Calculated properties

| Compound | Symmetry | System | Theory | Calculated smallest direct gap [eV] | experimental value |
|---|---|---|---|---|---|
| antifluorite Li₂Te | No. 225 | at 1.5 gigapascals | GW (G₀W₀@PBE) | 4.809 | - |
| Cu2O | Pn-3m | at 4 GPa | HSE06 | 2.144 | Cu2O (Pn-3m) at ambient pressure: band gap = 2.1 eV (298 K) |
| α-MgH₂ | No. 136 | +4.5% shear, axes [001] and [100] | HSE06@PBE | 5.684 | - |
| C | No. 227 | - | GW (G₀W₀@PBE) | 7.379 | smallest direct gap = 7.4 eV (diamond, single crystal, 300 K, type IIa, optical) |
| c-BAs | - | at 9 gigapascals | PBE0@PBE | 4.811 | BAs (F-43m) at ambient pressure: smallest direct gap = 4.12 eV (298 K, ellipsometry) |
| GeSSe | No. 156 | uniaxial [0001] strain of -0.5% | HSE06 | 1.450 | - |
| wurtzite MgSe | - | at 6 gigapascals | LDA | 2.920 | MgSe (zinc blende, F-43m) at ambient pressure: band gap = 4.05 eV (300 K) |
| tetragonal BaCu₂S₂ | - | +1.5% equibiaxial strain in (001) | PBEsol | 0.264 | unstrained BaCu2S2 (α, Pnma): band gap = 2.3 eV |
| BeTe | F-43m | +0.5% uniaxial strain along [111] | TASK | 4.651 | unstrained BeTe (F-43m): smallest direct gap = 4.1 eV (298 K) |
| high-pressure rhombohedral KO₃Cl | - | - | B3LYP | 7.056 | KO3Cl (P21/m): band gap = 8.0 eV (reflection and photoemission yield spectra) |
| MgZnSe2 | P3m1 | -1.5% biaxial strain in the (0001) plane | GW (G₀W₀@PBE) | 2.949 | - |
| 3R-AgInO₂ | - | at 10 gigapascals | HSE06@PBE | 2.772 | AgInO2 (3-layer polytype, R-3m) at ambient pressure: smallest direct gap = 3.0 eV (powder, diffuse reflectance) |
| NbFeSb | F-43m | - | HSE06 | 2.029 | - |
| TiSi₃C₄ | No. 115 | +1% equibiaxial strain in (001) | PBE | 1.382 | - |
| AlBN2 | P3m1 | -1.2% biaxial strain in the (10-10) plane | AM05 | 5.259 | - |
| Ca2NCl | R-3m | on the lattice of Sr2NCl | HSE06 | 3.170 | - |
| wurtzite BeO | P63mc | - | GW (G₀W₀@PBEsol) | 10.38 | band gap = 10.6 eV |
| rosiaite (PbSb₂O₆) | - | +1% equibiaxial strain in (0001) | HSE06@PBE | 3.336 | - |
| SnO₂ | No. 9 | - | PBE | 2.303 | SnO2 (rutile, P42/mnm): band gap = 3.5 eV |
| NaCl-type BaS | - | - | WC | 2.137 | smallest direct gap = 3.94 eV (NaCl structure, 2 K, at X) |
| chalcopyrite CuAlTe₂ | - | - | PBEsol | 1.145 | band gap = 2.06 eV |
| 2H-ScCuO₂ | No. 194 | - | HSE06 | 3.929 | ScCuO2 (3-layer polytype, R-3m): optical gap = 3.88 eV (powder, UV-vis absorption spectra) |
| zinc-blende AlAs | F-43m | -0.75% biaxial strain in the (001) plane | GW (G₀W₀@PBE) | 3.027 | unstrained AlAs (cubic, F-43m): smallest direct gap = 2.95 eV |
| ordered In₀.₅Ga₀.₅P | No. 156 | - | HSE06@PBE | 1.393 | In0.5Ga0.5P (alloy, F-43m): band gap = 1.9 eV (298 K, direct, random alloy (disordered Ga/In)) |